compound	space group	system	experiment	functional	remark	result
Ni2PdCo	R3m	(0001) in-plane biaxial strain of +1.2%	-	PBEsol	-	volume 11.8 Å3/atom
Ga2Na2OSe3	C2	-	-	HSE06	without LO-TO splitting	maximum zone-center phonon frequency (no LO-TO splitting) 630 cm⁻¹
Ag4TeSe	P2_1	-	-	PET-OMAD-S+D3(BJ) (machine-learned potential)	doubtful: it relaxed to a cell whose proportions differ from the given one's by over 8%	enthalpy of formation 0.00 eV per atom
PbK2SSe	P2_1/m	-	-	PET-OMAD-S (machine-learned potential)	-	enthalpy of formation -0.89 eV per atom
AuK5I4	C2/m	-	-	PET-OMAD-S (machine-learned potential)	-	incompressibility 13 GPa
AlCdAsS	R3m	-	-	PET-OMAD-S (machine-learned potential)	-	VRH shear modulus G 25.84 GPa; Hill Young's modulus EH 68.29 GPa; elastic tensor component C11 101.9 GPa; elastic tensor component C12 44.57 GPa; elastic tensor component C13 40.33 GPa; elastic tensor component C33 118.9 GPa
PtMo3Nb4	Pmmm	biaxially strained by +4.5% in the (001) plane, cell otherwise fixed	-	PBEsol	-	near-Fermi-level density of states (DOS, window half-width ≈ 0.2 eV) 0.776 states/eV per atom; E(ε) − E(0) 95.53 meV atom⁻¹; average in-plane normal stress (+ tensile, − compressive) 18.70 GPa
PtNa2F6	Fm-3m	-	-	vdW-DF2	-	hole effective mass (harmonic mean over directions) 3.384 m₀; VRH shear modulus G 15.30 GPa; Hill Young's modulus EH 40.73 GPa; elastic tensor component C11 60.33 GPa; elastic tensor component C12 29.98 GPa
CrNb4	R-3m	-	-	RPA@r²SCAN	-	enthalpy of formation 0.05 eV per atom
Ca2SnSe4	Pbam	-	-	r2SCAN	doubtful	hole effective mass (harmonic mean over directions) 1.327 m₀
C16 Zr2Ni	I4/mcm	-	volume = 18.32 Å³/atom (diffraction)	r²SCAN+SOC	-	volume 18.3 Å3/atom
SrCaZnAs2	Cmc21	-0.8% biaxial strain in the (100) plane	-	r2SCAN	-	volume 24.8 Å3/atom
CoAl2	P4/mmm	-	-	r2SCAN	-	volume 14.6 Å3/atom
W4Mo	Fmmm	+2.4% uniaxial strain along [010]	-	r2SCAN	-	cell parameter a 3.146 angstrom; unit-cell parameter b 4.588 angstrom; length of lattice vector c 22.21 angstrom; D_calc 17.22 g/cm^3; ⟨dNN⟩ 2.720 angstrom; shortest Mo nearest-neighbour distance 2.717 angstrom
Ni3As2O8	P-1	-	-	r2SCAN	-	softest optical mode frequency at q = 0 (negative if unstable) 110.5 cm⁻¹
Rh4VMg3	P4/mmm	-	-	PBEsol	-	elastic tensor component C33 218.2 GPa; elastic tensor component C44 78.79 GPa; ν_VRH 0.291; polycrystalline P-wave velocity 5.716 km s⁻¹; speed of sound (shear waves, polycrystal) 3.104 km s⁻¹; θD^el 426.6 K
WSrO4	Cmc2_1	-	-	rev-vdW-DF2	doubtful: it includes the strain energy of another functional's geometry	relative total energy (I41/a phase taken as zero) 72.52 meV atom⁻¹
LiScAuIn	F-43m	-	-	PBEsol	-	VRH shear modulus G 53.35 GPa; Hill Young's modulus EH 134.3 GPa; elastic tensor component C11 128.1 GPa; elastic tensor component C12 75.34 GPa; elastic tensor component C44 85.22 GPa
Ni3Co	R-3m	(0001) in-plane biaxial strain of +0.8%	unstrained Ni3Co (alloy, Fm-3m): ordered moment = 1.9 μB (for Co, neutron diffuse scattering)	r2SCAN	-	near-Fermi-level density of states (DOS, window half-width ≈ 0.2 eV) 1.091 states/eV per atom; average band velocity magnitude at EF 3.375 10⁵ m/s; spin polarization near the Fermi level -74.35 %; largest local magnetic moment (spin contribution) 1.948 Bohr magnetons; E(ε) − E(0) 2.194 meV atom⁻¹; average in-plane normal stress (+ tensile, − compressive) 3.834 GPa
Ga3NPSb	P3m1	at 4 GPa	-	PBEsol	-	volume 18.6 Å3/atom
Rb2InBiI6	R3	-	-	PBEsol	-	incompressibility 13 GPa
Fe2CuAgO4	P-6m2	-	-	PET-OMat-S (machine-learned potential)	-	softest optical mode frequency at q = 0 (negative if unstable) 57.47 cm⁻¹
SnNi6Ta	P4/mmm	in the TaPt6Sn lattice	-	r²SCAN+rVV10	-	near-Fermi-level density of states (DOS, window half-width ≈ 0.2 eV) 0.700 states/eV per atom
Zn6CdTe7	R3m	-	-	r2SCAN	-	incompressibility 48 GPa
Ga4Zn3Y	P4/mmm	-	-	PET-OMat-S (machine-learned potential)	-	incompressibility 64 GPa
Ir2Zr2La	I4/mmm	-	-	MS2	doubtful: it includes the strain energy of another functional's geometry	enthalpy of formation -0.71 eV per atom
Cs4I3F	Pm-3m	-	-	r2SCAN	doubtful: the cell and its end members may not have kept one structure	formation energy referenced to the Fm-3m phases of CsF and CsI 145.8 meV atom⁻¹
InBiSb2Te6	Imm2	-	-	rVV10	doubtful: it includes the strain energy of another functional's geometry	enthalpy of formation -0.08 eV per atom
AlP	P42/mnm	+3% uniaxial strain along [001]	unstrained AlP (F-43m): density = 2.42 g/cm³	r2SCAN	-	cell parameter a 6.571 angstrom; length of lattice vector c 4.010 angstrom; D_calc 2.223 g/cm^3; ⟨dNN⟩ 2.376 angstrom; shortest P nearest-neighbour distance 2.376 angstrom; maximum first-shell bond length around phosphorus 2.387 angstrom
SnCaO3	R-3	-2% [11-20] uniaxial strain	-	HSE06+BSE	-	n(589 nm) with excitonic effects 2.005
Ga2Hf	Cmcm	-	-	HSE06	-	calculated band-gap energy 0.00 eV
VNbN2	P-6	-	-	LDA	-	near-Fermi-level density of states (DOS, window half-width ≈ 0.4 eV) 0.209 states/eV per atom